BiNa<sub>3</sub>O<sub>4</sub> [Cmmm, orthorhombic], ε<sub>biax</sub> = -0.8% in the (001) plane | PBEsol | volume 12.9 Å³ per atom; vs experiment: unstrained BiNa3O4 (P2/c): volume 13.08 Å³/atom (diffraction)
Nb<sub>2</sub>HfCN<sub>2</sub> [Imm2, orthorhombic], +2.4% uniaxial deformation along [010], cell otherwise fixed | PBEsol | density of states within about 0.2 eV of the Fermi level 0.336 states/eV per atom | energy relative to the unstrained cell 12.54 meV/atom | uniaxial stress, positive in tension 14.82 GPa
MoTiN<sub>2</sub> [Pmm2, orthorhombic] | LDA | volume 9.4 Å³ per atom
GaTe, sheet | LDA (remark: without LO-TO splitting) | highest zone-center phonon 293 cm⁻¹
HfMoN2 [P-6m2] | PBEsol | density of states within about 0.2 eV of the Fermi level 0.615 states/eV per atom
NiCoFe<sub>2</sub>B<sub>4</sub> [Pm, monoclinic], ε<sub>biax</sub> = -1.5% in the (100) plane | PBE | computed band gap 0.00 eV
SrGdAl3O7 [Cmm2] | PBE+U | magnetic moment 0.58 μB per atom
NiPdAs [P-62m, hexagonal], +3.6% axial strain in the [11-20] direction | PET-MAD-S 1.6 (machine-learned potential) | volume 13.9 Å³ per atom
Al<sub>4</sub>ZnMgO<sub>8</sub> [F-43m, cubic] | SevenNet-l3i5 (machine-learned potential) | shear modulus (Hill average) 94.48 GPa | Young's modulus (Hill average) 242.6 GPa | elastic constant C11 263.7 GPa | elastic constant C12 148.8 GPa | elastic constant C44 131.8 GPa | Poisson's ratio (Hill average) 0.284
Pt4Se5Te3 [P3m1], +2% uniaxial strain along [1-100] | PBE+D3(BJ) | mean transverse strain -0.742 %
Al<sub>8</sub>Co<sub>4</sub>Zr [I4/mmm, tetragonal] | SevenNet-0 (machine-learned potential) | volume 13.9 Å³ per atom
TiZrHf<sub>2</sub>O<sub>8</sub> [C222, orthorhombic], +1.6% uniaxial deformation along [001], cell otherwise fixed | PBEsol | energy relative to the unstrained cell 2.732 meV/atom | uniaxial stress, positive in tension 4.357 GPa
YScMgO<sub>4</sub> [Aem2, orthorhombic], at 3 gigapascals | PBEsol | computed smallest direct gap 3.583 eV
LiBiSn2O6 [P4/mmm] | PBE | electron effective mass 0.35 electron masses
Zn<sub>3</sub>Pb<sub>2</sub>MgSe<sub>6</sub> [P31m, trigonal] | r²SCAN | formation energy -0.73 eV per atom
HgPtSe<sub>2</sub> [C2/m, monoclinic] | PET-MAD-S 1.6 (machine-learned potential) (remark: doubtful: it relaxed to a cell whose proportions differ from the given one's by over 8%) | lowest optical phonon at the zone centre (negative if imaginary) 50.89 cm⁻¹